Simulation summary

We ran rev-vdW-DF2 on NbMo2S3Se3 [#156] and found that its cell volume per atom is 19.5 Å³ per atom.
When CoPtFe6 [#187] is calculated with MACE-MPA-0 (machine-learned potential) (remark: not the ground state), the cell volume per atom is 12.6 Å³ per atom.
We ran rigid-ion Morse (force field) on TiGeO4 [#82] (+0.75% biaxial strain parallel to (001)) (remark: doubtful) and found that its cell volume per atom is 22.1 Å³ per atom.
We ran MACE-MPA-0 (machine-learned potential) on BaSrBi2O6 [#8] and found that its cell volume per atom is 16.7 Å³ per atom.
We ran r2SCAN meta-GGA on KYSiSe2S2 [#4] and found that its cell volume per atom is 26.5 Å³ per atom.
We ran DFT (PBEsol) on Y6ScInN8 [#12] (-1% biaxial strain parallel to (001)) and found that its cell volume per atom is 13.5 Å³ per atom.
We ran rev-vdW-DF2 on GePSe [#12] and found that its cell volume per atom is 23.5 Å³ per atom.
When Hf2SiGe [Fm-3m] (at 12 GPa) is calculated with optB88-vdW, the cell volume per atom is 17.0 Å³ per atom.
When L11 PtCu [#166] (-0.8% biaxial strain parallel to (10-10)) is calculated with DFT-LDA, the cell volume per atom is 13.0 Å³ per atom.
When Ga3InAlN5 [#160] is calculated with DFT-LDA, the cell volume per atom is 9.7 Å³ per atom.
We ran DFT (PBEsol) on CoCuAs [#216] and found that its cell volume per atom is 13.6 Å³ per atom.
We ran r2SCAN meta-GGA on LiNi2IO6 [R3] and found that its cell volume per atom is 10.4 Å³ per atom.
When UCu5 [#216] is calculated with LDA+SOC, the cell volume per atom is 13.3 Å³ per atom.
When Lu3O [P63/mcm] (-1.6% biaxial strain in the (10-10) plane) is calculated with DFT (PBEsol), the cell volume per atom is 20.3 Å³ per atom.
When CaSbO3 [#12] is calculated with r2SCAN meta-GGA, the cell volume per atom is 13.5 Å³ per atom.
We ran r2SCAN meta-GGA on PbCd4S3Se2 [#44] and found that its cell volume per atom is 28.6 Å³ per atom.
When Sn3PtS7Te [#160] (uniaxial strain ε = +3% along [0001]) is calculated with MACE-MPA-0 (machine-learned potential), the cell volume per atom is 25.2 Å³ per atom.
We ran r2SCAN meta-GGA on Ba2LuBiO6 [#123] (P4/mmm-type order, 33% pairs of dissimilar atoms) and found that its cell volume per atom is 15.8 Å³ per atom.
When TeAsI [#6] (Pm-type order, 67% pairs of dissimilar atoms) is calculated with r2SCAN+D3(BJ), the cell volume per atom is 32.8 Å³ per atom.
When Zr4CuNi [I422] is calculated with HSE06 hybrid DFT, the cell volume per atom is 18.7 Å³ per atom.
We ran DFT (PBEsol) on Ga6BP6Sb [R3m] and found that its cell volume per atom is 19.9 Å³ per atom.
We ran r2SCAN meta-GGA on BeLi2SiTe4 [I-42m] and found that its cell volume per atom is 27.2 Å³ per atom.
We ran PET-OMat-S (machine-learned potential) on stillwellite-type lead borophosphate (+2.4% biaxial strain parallel to (10-10)) and found that its cell volume per atom is 12.7 Å³ per atom. In experiments on unstrained PbBPO5 (P3121), the volume is 11.55 Å³/atom (diffraction).
We ran DFT (PBEsol) on MgSn3N [#221] and found that its cell volume per atom is 21.5 Å³ per atom.
We ran HSE06+D3(BJ) on C10H6O6 [#15] (at 3 GPa) and found that its cell volume per atom is 8.7 Å³ per atom. As measured, C10H6O6 (C2/c) at ambient pressure has a volume of 10.47 Å³/atom (296 K, diffraction).
We ran DFT (PBEsol) on Na2AgTl3S6 [#12] (+1.5% biaxial strain parallel to (001)) and found that its cell volume per atom is 21.5 Å³ per atom.
We ran PET-OMat-S (machine-learned potential) on FeCo5Ge3 [P63/mcm] and found that its cell volume per atom is 11.8 Å³ per atom.
We ran DFT (PBEsol) on Mg2SnHg2Se5 [R3m] and found that its cell volume per atom is 22.6 Å³ per atom.
When Ni8PdAuSn2 [P-1] is calculated with r2SCAN meta-GGA, the cell volume per atom is 12.9 Å³ per atom.
We ran r2SCAN meta-GGA on Au8In2Bi [P-1] (+1.6% biaxial strain in the (100) plane) and found that its cell volume per atom is 20.4 Å³ per atom.
When In2CuAu3Sn3 [#156] is calculated with r2SCAN+rVV10, the cell volume per atom is 22.5 Å³ per atom.
When Ba2Cu2NiO2Se2 [#139] is calculated with DFT (PBEsol), the cell volume per atom is 17.6 Å³ per atom.